[PBEsol] BYNO (Fm-3m), ε_biax = -0.75% in the (110) plane: energy relative to the unstrained cell = 1.474 meV/atom, mean in-plane stress, positive in tension = -2.176 GPa
[PBEsol] palladium silicide (P-62m), under an applied pressure of 5 GPa: density of states within about 0.2 eV of the Fermi level = 0.217 states/eV per atom
[HSE06@PBE] ordered CdIn1.5Al0.5O4 (R-3m): theoretical band gap = 2.66 eV
[PBE+D3(BJ)] InGaSe2 (P-3m1): lattice constant a = 3.893 Å, lattice constant c = 32.83 Å, density = 5.279 g/cm³, mean distance to the nearest neighbour = 2.572 Å
[AM05] V2WC3 (I4/mmm): density of states within about 0.2 eV of the Fermi level = 0.520 states/eV per atom
[r2SCAN] Pb2ZrNbO6 (P4/mmm), under an applied pressure of 5 GPa: theoretical band gap = 0.00 eV
[SevenNet-0 (machine-learned potential)] HfZrCSe (R3m): lowest optical phonon at the zone centre (negative if imaginary) = 108.0 cm⁻¹
[PBE+U] olivine manganese(III) phosphate: volume = 11.5 Å³ per atom
[PBEsol] Nb2AlC MAX phase (P63/mmc): density of states within about 0.2 eV of the Fermi level = 0.406 states/eV per atom
[LDA] KTi2CP (P4mm): lowest optical phonon at the zone centre (negative if imaginary) = 90.01 cm⁻¹
[GFN1-xTB (tight binding)] NbTi3O8 (Immm), ε_biax = -0.5% in the (001) plane: energy relative to the unstrained cell = 0.429 meV/atom, mean in-plane stress, positive in tension = -1.681 GPa
[PBEsol] Mg2Si (Fm-3m): longitudinal speed of sound in a polycrystal = 7.642 km/s, transverse speed of sound in a polycrystal = 4.784 km/s, elastic Debye temperature = 568.2 K [expt.: Debye temperature = 398 K]
[PBE0@PBE] NbOBrI, isolated sheet: theoretical band gap = 2.31 eV
[PET-OMat-S (machine-learned potential)] CdCuSb (F-43m): energy of formation = 0.00 eV per atom
[rev-vdW-DF2] ordered Sn0.25Ge0.75Se (Pm), uniaxially strained by -2.4% along [010]: volume = 24.4 Å³ per atom
[HSE06@PBE] ZrNF (F-43m), +1% uniaxial strain along [001]: theoretical band gap = 4.82 eV
[r²SCAN+SOC] HfZrSnSe6, sheet: electron affinity = 5.71 eV
[PBEsol] ordered MoSe1.5Te0.5 (P3m1), uniaxially strained by -0.75% along [0001]: theoretical band gap = 0.48 eV [expt.: MoSe1.5Te0.5 (alloy, P63/mmc): optical gap = 1.42 eV (1 layer, photoluminescence peak)]
[PBE0@PBE] SnSSe (C2/m), uniaxially strained by +0.5% along [010]: theoretical smallest direct gap = 2.311 eV
[PBEsol] Sn2Si4CGe5 (Cm): density of states within about 0.4 eV of the Fermi level = 0.127 states/eV per atom
[PET-OMat-S (machine-learned potential)] HgZn5S6 (P3m1) (remark: without LO-TO splitting): top optical phonon = 327 cm⁻¹
[PBE] GaAlO3 (R32) (remark: doubtful: it includes the strain energy of another functional's geometry): energy of formation = -2.38 eV per atom
[PBE+D3(BJ)] TaSnS2Se2 (P3m1), -1.6% biaxial strain in the (0001) plane: volume = 21.4 Å³ per atom
[PET-OMat-S (machine-learned potential)] YSc2GaN4 (I4/mmm): volume = 12.1 Å³ per atom
[PET-OMAD-S (machine-learned potential)] AuAgGa4 (Pmn21) (remark: doubtful: it relaxed to a cell whose proportions differ from the given one's by over 8%): energy of formation = -0.07 eV per atom
[PBE+U] Na3Ag2V2F13 (C2/m): largest spin moment on one atom = 1.030 μB
[PBE] WMoN2 (Pnnm): longest distance from Mo to its first shell of neighbours = 2.192 Å
[PET-OMat-S (machine-learned potential)] Cd2SnSe2Te (P3m1) (remark: without LO-TO splitting): top optical phonon = 146 cm⁻¹
[PBE+D3] ordered Sn1.5Ge1.5N4 (R3): theoretical band gap = 0.71 eV
[LDA] bcc chromium (remark: doubtful): density of states within about 0.2 eV of the Fermi level = 0.686 states/eV per atom, mean Fermi velocity = 5.575 10⁵ m/s
[PBE] VNbC2 (P-6m2), under an applied pressure of 5 GPa: lattice constant a = 2.943 Å, lattice constant c = 5.504 Å, density = 6.753 g/cm³, mean distance to the nearest neighbour = 2.160 Å, shortest distance from V to its first shell of neighbours = 2.133 Å, longest distance from V to its first shell of neighbours = 2.133 Å
[PET-MAD-S 1.6 (machine-learned potential)] SiGe5 (P21) (remark: without LO-TO splitting): top optical phonon = 390 cm⁻¹